Compound, Space group, experiment, Theory, Result
beta-cadmium diphosphide, -, -, r²SCAN, enthalpy of formation -0.20 eV per atom
spinel ZnGa2O4, Fd-3m, "electronic permittivity = 3.78 (single crystal, infrared ellipsometry)", revPBE+D3, electronic contribution to the dielectric constant 4.20